First-principles data

formula	space group	system	theory	remark	result	expt.
SeO2 (selenium(IV) oxide)	Pmc21	at 1 GPa	r2SCAN+D3(BJ)	-	calculated smallest direct gap 4.347 eV	-
In3Al3As4Sb2	Cm	-	r2SCAN-L	doubtful: it includes the strain energy of another functional's geometry	formation energy -0.35 eV per atom	-
TlNi3Y2Ge4	P-4m2	-	BEEF-vdW	doubtful: it includes the strain energy of another functional's geometry	formation energy -0.42 eV per atom	-
ordered AlAs0.8Sb0.2	I-4	uniaxial [001] strain of +1.5%	GFN1-xTB (tight binding)	-	energy relative to the unstrained cell 0.736 meV/atom; uniaxial stress, positive in tension 0.715 GPa	-
SbNiF6	R-3	at 4.5 GPa	r²SCAN	-	volume 12.1 Å³ per atom	-
PdNbSi	Pnma	uniaxial [100] strain of +1%	GGA-PBEsol	-	density of states within about 0.4 eV of the Fermi level 0.562 states/eV per atom; energy relative to the unstrained cell 0.875 meV/atom; uniaxial stress, positive in tension 1.923 GPa	-
BiLa6Se8	Fm-3m	-	GGA-PBEsol	-	lowest optical phonon at the zone centre (negative if imaginary) 46.35 cm⁻¹	-
PbTiScN	P-3m1	-	r²SCAN	-	elastic constant C33 221.2 GPa; elastic constant C44 61.04 GPa; Poisson's ratio (Hill average) 0.248; longitudinal speed of sound in a polycrystal 5.194 km/s; transverse speed of sound in a polycrystal 3.006 km/s; elastic Debye temperature 391.7 K	-
C2HgN2S2	C2/m	-	DD-PBE0	-	calculated smallest direct gap 4.483 eV	-
AlTiO3	R3m	-	Hartree-Fock	-	magnetic moment 0.20 μB per atom	-
Ba3P2O8	R-3m	-	HSE	-	density 5.214 g/cm³; mean distance to the nearest neighbour 1.799 Å; lattice constant a 5.619 Å; lattice constant c 21.04 Å; mean distance from the P site to its 4 nearest neighbours 1.542 Å	density = 5.25 g/cm³, a = 5.589, c = 20.961 Å (diffraction)
In2Si2O7	Fd-3m	+2% biaxial strain in the (001) plane, other dimensions held	GGA-PBEsol	-	electron effective mass 0.25 electron masses	-
Ir2Fe	P-3m1	all spins aligned parallel	BEEF-vdW	-	largest spin moment on one atom 2.633 μB	-
Al5Ni4Ti	P4/mmm	-	MEAM (force field)	doubtful: it relaxed to a cell whose proportions differ from the given one's by over 8%	volume 12.9 Å³ per atom	-
ordered W0.5Mo0.5PAs	Cm	+0.75% equibiaxial strain in (010)	GGA-PBEsol	-	density of states within about 0.2 eV of the Fermi level 0.176 states/eV per atom; energy relative to the unstrained cell 1.917 meV/atom; mean in-plane stress, positive in tension 2.733 GPa	-
Li4Co3IrTe8	R-3m	-	HSE	-	calculated smallest direct gap 0.820 eV	-